With HSE, we obtain for SiSe [Cmc21] a calculated least direct gap of 0.98 eV. Calculations on modified spinel magnesium orthosilicate with HSE yield a calculated least direct gap of 6.67 eV. In experiments on Mg2SiO4 (Pnma), the optical gap is 8.4 eV (optical absorption and reflectivity). With HSE, we obtain for beta-yttrium fluoride a calculated least direct gap of 10.26 eV and a calculated band gap with spin-orbit coupling of 10.25 eV. Calculations on PrMoO4Br [C2/m] with HSE (remark: 4f levels left out) yield a calculated least direct gap of 3.44 eV.